{"compound": "scheelite RbReO4", "method": "DFT (PBEsol)", "ΔHf [eV atom⁻¹]": -1.9, "experimental value": "formation enthalpy -1103 kJ/mol (evaluated thermochemical data)"}
{"compound": "LaCuZnGa2", "space_group": "I-4m2, #119", "method": "BEEF-vdW", "remark": "doubtful: it includes the strain energy of another functional's geometry", "ΔHf [eV atom⁻¹]": -0.5}
{"compound": "Mg6Sb2N", "space_group": "Fm-3m, #225", "method": "PET-MAD-S 1.6 (machine-learned potential)", "ΔHf [eV atom⁻¹]": -0.5}
{"compound": "MgSn3O4", "space_group": "C2/m, #12", "method": "rev-vdW-DF2", "remark": "doubtful: it includes the strain energy of another functional's geometry", "ΔHf [eV atom⁻¹]": -1.7}
{"compound": "PdNb2S3Se3", "space_group": "Cm, #8", "system": "2D sheet, number of layers: 1", "method": "PET-MAD-S 1.6 (machine-learned potential)", "remark": "doubtful: it includes the strain energy of another functional's geometry", "ΔHf [eV atom⁻¹]": -0.9}
{"compound": "TaWGe", "space_group": "P-62m", "method": "DFT (r2SCAN)", "ΔHf [eV atom⁻¹]": -0.2}
{"compound": "Mg2TaN3", "space_group": "C2/m, #12", "method": "DFT (PBEsol)", "ΔHf [eV atom⁻¹]": -1.2}
{"compound": "CrAlSe3", "space_group": "P21/m", "method": "revTPSS", "remark": "doubtful: it includes the strain energy of another functional's geometry", "ΔHf [eV atom⁻¹]": -0.7}
{"compound": "Ta2Nb5", "space_group": "R-3m, #166", "method": "hybrid DFT (HSE06)", "remark": "doubtful: it includes the strain energy of another functional's geometry", "ΔHf [eV atom⁻¹]": 0.0}
{"compound": "Ti5Te4", "space_group": "I4/m, #87", "method": "r²SCAN+SOC", "remark": "doubtful: it includes the strain energy of another functional's geometry", "ΔHf [eV atom⁻¹]": -0.8}
{"compound": "NbW2S3Se3", "space_group": "Cm, #8", "method": "HSE06+D3(BJ)", "remark": "doubtful: it includes the strain energy of another functional's geometry", "ΔHf [eV atom⁻¹]": -0.9}
{"compound": "SnGe3Pb3C3", "space_group": "R3m, #160", "method": "rVV10", "ΔHf [eV atom⁻¹]": 1.0}
{"compound": "Fe3Co2Ni7", "space_group": "C2", "method": "DFT (PBEsol)", "ΔHf [eV atom⁻¹]": -0.1}
{"compound": "Sc6InGaAl4N12", "space_group": "Cm, #8", "method": "DFT (LDA)", "remark": "doubtful: it includes the strain energy of another functional's geometry", "ΔHf [eV atom⁻¹]": -1.6}
{"compound": "InAl2Se3", "space_group": "C2/m", "method": "r²SCAN+rVV10", "remark": "doubtful: it includes the strain energy of another functional's geometry", "ΔHf [eV atom⁻¹]": -0.7}
{"compound": "Rb2ReBr6", "space_group": "Fm-3m, #225", "method": "hybrid DFT (HSE06)", "remark": "not the ground state", "ΔHf [eV atom⁻¹]": -1.2}
{"compound": "ordered MgSn0.5Si0.5N2", "space_group": "P2221, #17", "method": "DFT (r2SCAN)", "ΔHf [eV atom⁻¹]": -0.9}
{"compound": "HfTaNb2S8", "space_group": "C2/m, #12", "method": "rVV10", "ΔHf [eV atom⁻¹]": -1.3}
{"compound": "CoWP2", "space_group": "P63/mmc", "method": "DFT (r2SCAN)", "ΔHf [eV atom⁻¹]": -0.5}
{"compound": "YCuSTe", "space_group": "P21/c, #14", "method": "vdW-DF3-opt1", "ΔHf [eV atom⁻¹]": -1.3}
{"compound": "SrSc2In3", "space_group": "P4/mmm, #123", "method": "DFT (r2SCAN)", "ΔHf [eV atom⁻¹]": -0.5}
{"compound": "TaPd2Cu", "space_group": "I4/mmm, #139", "method": "rev-vdW-DF2", "ΔHf [eV atom⁻¹]": -0.3}
{"compound": "AgIn8", "space_group": "I4/mmm, #139", "method": "hybrid DFT (HSE06)", "remark": "doubtful: it includes the strain energy of another functional's geometry", "ΔHf [eV atom⁻¹]": 0.0}
{"compound": "ZrMoGe", "space_group": "Pnma, #62", "method": "DFT (LDA)", "remark": "doubtful: it includes the strain energy of another functional's geometry", "ΔHf [eV atom⁻¹]": -0.6}
{"compound": "Zr4AgZn", "space_group": "P4/mmm, #123", "method": "r²SCAN+SOC", "ΔHf [eV atom⁻¹]": -0.2}
{"compound": "TaNb5Al7", "space_group": "R3m, #160", "method": "DFT (r2SCAN)", "ΔHf [eV atom⁻¹]": -0.4}
{"compound": "Ti2NbSn", "space_group": "Ama2, #40", "method": "DFT (r2SCAN)", "ΔHf [eV atom⁻¹]": -0.3}
{"compound": "Ta2NbRu3", "space_group": "P4/mmm", "method": "PET-MAD-S 1.6 (machine-learned potential)", "ΔHf [eV atom⁻¹]": -0.3}
{"compound": "InCu3O2", "space_group": "Ibam", "method": "OFR2", "remark": "doubtful: it includes the strain energy of another functional's geometry", "ΔHf [eV atom⁻¹]": -0.5}
{"compound": "BaScCuSe3", "space_group": "Cmcm, #63", "method": "WC", "remark": "doubtful: it includes the strain energy of another functional's geometry", "ΔHf [eV atom⁻¹]": -1.6}
{"compound": "TaSn2S3Te3", "space_group": "Cm, #8", "method": "HSE06+D3(BJ)", "remark": "doubtful: it includes the strain energy of another functional's geometry", "ΔHf [eV atom⁻¹]": -0.4}
{"compound": "Pt2GeBi", "space_group": "Pbcm", "method": "hybrid DFT (HSE06)", "remark": "doubtful: it includes the strain energy of another functional's geometry", "ΔHf [eV atom⁻¹]": -0.4}